MS2 predicts that Sc$_{2}$InAlO$_{6}$ (space group R3) has a cell volume per atom of 11.1 Å³/atom.
SevenNet-l3i5 (machine-learned potential) predicts that TaNbP$_{2}$ (space group Imm2) (+0.5% biaxial strain in the (001) plane) has an E$_{strained}$ − E$_{unstrained}$ of 0.920 meV atom⁻¹ and an average of the two in-plane principal stresses (tension taken as positive) of 1.834 GPa.
HSE06 hybrid DFT predicts that In$_{6}$PAs$_{5}$ (space group P3m1) (+1.2% biaxial strain in the (0001) plane) has a calculated energy gap of 0.35 eV.
DFT (PBEsol) predicts that SbFeO$_{3}$ (space group R3c) has a cell volume per atom of 12.3 Å³/atom.
DFT (PBEsol) gives strontium tellurite (SrTeO$_{3}$) (space group P2$_{1}$/m) (on the lattice of BaTeO3) an avg. NN distance r$_{NN}$ of 2.040 angstrom and a mean Sr-site bond distance (CN = 7) of 2.761 angstrom.
GLLB-SC gives AlGaO$_{3}$ (space group R3c) a directional harmonic mean hole mass ⟨1/m$_{h}$*⟩⁻¹ of 1.765 m_e.
DFT (PBE) gives CdHgZn$_{2}$S$_{4}$ (space group P3m1) (-3% biaxial strain in the (0001) plane) a lattice strain perpendicular to the (0001) planes of 2.098 %.
SevenNet-0 (machine-learned potential) predicts that MgZnSn2O6 (space group R3) has a cell volume per atom of 11.8 Å³/atom.
PBE0+D3(BJ)-ATM predicts that BaSrCa$_{2}$Ti$_{4}$O$_{12}$ (space group I4/mmm) (+2% biaxial strain in the (001) plane) has a calculated smallest direct gap of 4.011 eV.
PET-OMat-S (machine-learned potential) gives RuCo$_{2}$Si$_{6}$ (space group P$\bar{3}$m1) a single-crystal elastic constant C44 of 65.97 GPa.
r2SCAN meta-GGA gives cobalt disulphide (CoS$_{2}$) (space group Pa$\bar{3}$) (spins alternating (001) planes) a net magnetic moment μ of 0.00 μB/atom. As measured, CoS2 (pyrite, Pa-3) has a saturation moment per atom of 0.3 μB.
DFT (PBE) predicts that zeta-diniobium pentoxide (+2% uniaxial strain along [010], other dimensions held) has a directional harmonic mean hole mass ⟨1/m$_{h}$*⟩⁻¹ of 2.781 m_e, an E$_{strained}$ − E$_{unstrained}$ of 2.483 meV atom⁻¹ and a uniaxial normal stress (compression negative) of 3.668 GPa.
r2SCAN meta-GGA predicts that PbSiGe$_{2}$ (space group P1) has a N(E) within ~0.4 eV of E$_{F}$ of 0.084 states/eV per atom.
r2SCAN meta-GGA gives TaIrCo2 (space group P4/mmm) a heat of formation of -0.31 eV/atom.
r2SCAN meta-GGA predicts that ScAlN$_{2}$ (space group P3m1) (+1.5% uniaxial strain along [0001], other dimensions held) has an E$_{strained}$ − E$_{unstrained}$ of 1.816 meV atom⁻¹ and a uniaxial normal stress (compression negative) of 3.164 GPa.
PET-MAD-S 1.6 (machine-learned potential) predicts that KYF4 (space group R-3m) has a lowest zone-centre optic mode frequency (negative when imaginary) of 92.19 cm^-1.
PET-OMat-S (machine-learned potential) predicts that KNiO$_{2}$ (space group I$\bar{4}$2d) has a cell volume per atom of 15.3 Å³/atom.
optB88-vdW predicts that alpha-moly disilicide has a N(E) within ~0.2 eV of E$_{F}$ of 0.084 states/eV per atom.
rev-vdW-DF2 predicts that WCrO6 (space group P21/m) has a mean Cr-site bond distance (CN = 5) of 1.813 angstrom.
DFT (PBEsol) predicts that Ti$_{4}$CN$_{3}$ (space group Pm$\bar{3}$m) (-0.5% uniaxial strain along [110]) has a N(E) within ~0.2 eV of E$_{F}$ of 0.360 states/eV per atom, an E$_{strained}$ − E$_{unstrained}$ of 0.372 meV atom⁻¹ and a uniaxial normal stress (compression negative) of -2.433 GPa.
GLLB-SC predicts that nitrate of soda (NaNO$_{3}$) (space group R32) (+6.75% shear strain between [1-100] and [0001]) has a calculated smallest direct gap of 5.799 eV.
DFT-LDA gives copper aluminium ditelluride (CuAlTe$_{2}$) (space group P3m1) a lowest zone-centre optic mode frequency (negative when imaginary) of 31.58 cm^-1.
optB88-vdW predicts that NaBaZrTaO$_{6}$ (space group F$\bar{4}$3m) has a cell volume per atom of 13.9 Å³/atom.
PBE0@PBE predicts that B$_{6}$N$_{5}$P (space group R32) has a calculated energy gap of 3.37 eV.
DFT (PBEsol) predicts that La$_{2}$CoO$_{4}$ (space group Cmce) (started as Cmc21) has a crystal density of 7.358 g/cc, an avg. NN distance r$_{NN}$ of 2.130 angstrom, an a-axis lattice constant of 5.299 angstrom, a cell length b of 12.66 angstrom, a lattice parameter c of 5.393 angstrom and a d$_{min}$(Co–any atom) of 1.895 angstrom. Measurements on it find a = 5.488, b = 12.548, c = 5.49 Å (diffraction, on the paper's own axes).
DFT (PBEsol) gives copper dialuminide (CuAl$_{2}$) (space group P$\bar{3}$m1) (on the lattice of NiAl2) an avg. NN distance r$_{NN}$ of 2.506 angstrom and a mean Cu-site bond distance (CN = 6) of 2.506 angstrom.
HSE06@PBE predicts that MgCdTe$_{2}$ (space group R3m) (-1% biaxial strain in the (0001) plane) has a calculated energy gap of 2.12 eV.
PBE+D3(BJ) gives VPtSe4 (space group C2/m) an a-axis lattice constant of 12.40 angstrom, a cell length b of 3.555 angstrom, a lattice parameter c of 6.297 angstrom, a crystal density of 7.780 g/cc, an avg. NN distance r$_{NN}$ of 2.508 angstrom and an angle between the a and c axes of the conventional cell of 120.2 °.
PBE+D3(BJ) gives Sr3PBi (space group Pm-3m) an isotropic aggregate V$_{P}$ of 3.813 km s⁻¹, an aggregate shear-wave velocity V$_{S}$ of 2.314 km s⁻¹ and a Debye temperature from elastic constants of 227.2 K.
optB88-vdW predicts that Mn$_{2}$STe (space group Cm) has a highest spin magnetic moment among all atomic sites of 4.178 μB.
PBE+D3(BJ) predicts that SnGeS$_{2}$Te$_{2}$ (space group Pm) has a cell volume per atom of 25.0 Å³/atom.
DFT (PBEsol) gives Cs$_{2}$SnBrClI$_{4}$ (space group I4mm) a cell volume per atom of 40.2 Å³/atom.